Formula & Space group & System & Theory & Remark & Average volume per atom [A^3/atom] & measured \\
\hline
In2CO & P3m1 & - & DFT (LDA) & - & 15.9 & - \\
spinel ZnGa2O4 & Fd-3m & +3% uniaxial strain along [111] & GFN1-xTB (tight binding) & - & 11.9 & - \\
K5Cl4I & R-3m & under 1 GPa pressure & vdW-DF-cx & - & 31.9 & - \\
Ga3Sb2As & I-4m2 & - & DFT-PBEsol & - & 26.6 & - \\
Cr3SnAs7 & P-1 & - & DFT-PBE & - & 21.9 & - \\
Pb4GeSn3 & P2 & - & DFT-PBEsol & - & 36.0 & - \\
In5Cl9 & R-3c & under 3 GPa pressure & DFT-PBEsol & - & 23.8 & In5Cl9 (R-3c) at ambient pressure: volume = 28.01 Å³/atom (diffraction) \\
NaAgS & Pnma & under 2 GPa pressure & SevenNet-0 (machine-learned potential) & - & 18.8 & - \\
In3GaSe3S & P3m1 & +1% biaxial strain in the (0001) plane & rVV10 & - & 29.1 & - \\
Sn & Fm-3m & - & DFT-PBE & - & 28.1 & Sn (I41/amd): volume = 27.06 Å³/atom (298 K, diffraction) \\
Mg5ZnO6 & P31m & biaxially strained by +3% in the (10-10) plane & DFT-r2SCAN & - & 12.2 & - \\
Al3PAsSb & P3m1 & biaxially strained by -4.5% in the (0001) plane & DFT-PBEsol & - & 22.4 & - \\
AgCuSn2 & P-3m1 & - & DFT-PBEsol & - & 20.3 & - \\
Ge4SSe2Te & Pm & - & rev-vdW-DF2 & - & 24.2 & - \\
η-Hf3N2 & - & [0001] axis strained uniaxially by +1% & RPBE & - & 14.4 & - \\
CoAgGe2 & Pmn21 & - & DFT-PBEsol & - & 15.9 & - \\
α-Hg3S2Cl2 & - & - & AM05 & - & 26.5 & volume = 25.60 Å³/atom (diffraction) \\
ZrSiO4 & P-3m1 & - & DFT-PBE & doubtful & 23.0 & ZrSiO4 (I41/amd): volume = 10.93 Å³/atom (diffraction) \\
La2Mn3FeSi4 & P-4m2 & - & DFT-PBE & - & 16.9 & - \\
CdZnF4 & Cmmm & - & PET-MAD-S 1.6+D3(BJ) (machine-learned potential) & - & 13.2 & - \\
Pb2TiSnO6 & P4/mmm & P4/mmm ordering, 67% unlike pairs & DFT-PBE & - & 13.3 & - \\
InGa4P5 & R3m & - & CHGNet 0.3.0 (machine-learned potential) & - & 21.7 & - \\
2H-AgGaO2 & - & - & DFT (LDA) & - & 11.7 & AgGaO2 (Pna21): volume = 13.59 Å³/atom (293 K, diffraction) \\
Sc4Fe2InAl & Pmmm & - & PW91 & - & 18.1 & - \\
Ba4Hf3ZrS12 & P-1 & -3% uniaxial strain along [001] & PET-OMat-S+D3(BJ) (machine-learned potential) & - & 24.0 & - \\
tetragonal YNbO4 & I41/a & under 5 GPa pressure & DFT-PBEsol & - & 11.6 & YNbO4 (C2/c) at ambient pressure: volume = 12.22 Å³/atom (diffraction) \\
W2SeTe3 & P3m1 & biaxially strained by -1.6% in the (0001) plane & PBE+D3(BJ) & - & 22.5 & - \\
WAs & I41md & - & DFT (LDA) & - & 15.8 & - \\
VMo2NbO8 & Pmmm & - & DFT-PBEsol & doubtful & 10.7 & - \\
ZnS & F-43m & under 12 GPa pressure & DFT-PBE & - & 18.0 & ZnS (F-43m) at ambient pressure: volume = 19.78 Å³/atom (diffraction) \\
CdTe & - & - & DFT (LDA) & - & 32.6 & volume = 34.01 Å³/atom (diffraction) \\
CdZnSSe & P3m1 & - & RPBE & - & 25.7 & - \\